[PBE+D3] wurtzite GaN(10-10) slab [P63mc], 8.4 Å thick film: electron affinity = 3.99 eV [observed: electron affinity = 4.06 eV ((10-10) face, scanning tunnelling spectroscopy in vacuum)]
[r²SCAN+D3(BJ)] Si2N2O, (010) film, about 8 Å thick, with As for the outermost N: electron affinity = 3.89 eV
[PBEsol] Ge3H, nanosheet, Cl substitution at the outermost H sites: electron affinity = 5.56 eV
[r²SCAN+D4] Ga3AsSb2(11-20) slab [P3m1], 8.6 Å thick film: electron affinity = 3.99 eV
[r²SCAN] In3Ga3Sb2As4(0 1 0) slab [Cm], 6.4 Å thick film: electron affinity = 4.47 eV
[HSE03] zinc-blende GaAs(1 1 0) slab, 8.0 Å thick film: electron affinity = 3.82 eV [observed: electron affinity = 4.07 eV (single crystal, (110) face, photoelectric threshold minus gap)]
[r²SCAN] LiCrPBr [P3m1], (11-20) surface, 7.0 Å film: electron affinity = 4.48 eV
[PBE+D2] Li4NH(1 1 0) slab [I41/a], 6.8 Å thick film: electron affinity = 1.55 eV
[LDA] GeSb2Se4 [R3m], nanosheet, layer count 1 (remark: doubtful): electron affinity = 4.80 eV
[PBEsol+D3(BJ)] AgBiCl4, nanosheet: electron affinity = 4.57 eV
[HSE06] BiSbTe3, nanosheet, with +0.8% equibiaxial strain applied in the sheet plane (remark: doubtful): electron affinity = 4.38 eV
[PBE] TlAs, film, in (110) orientation,, thickness ≈ 9 Å: electron affinity = 4.40 eV
[vdW-DF-cx] tetragonal WO3 [P4/ncc], (100) surface, 13.1 Å film: electron affinity = 7.28 eV [observed: WO3 (P21/c): electron affinity = 6.4 eV]
[PBEsol] SrCd2PSb [P3m1], (11-20) surface, 6.8 Å film: electron affinity = 3.66 eV
[PBEsol] triclinic RuP4(0 0 1) slab, 18.6 Å thick film: electron affinity = 4.72 eV
[PBEsol] diamond-cubic Ge(1 1 0) slab, H-capped slab of thickness 10.1 Å: electron affinity = 3.68 eV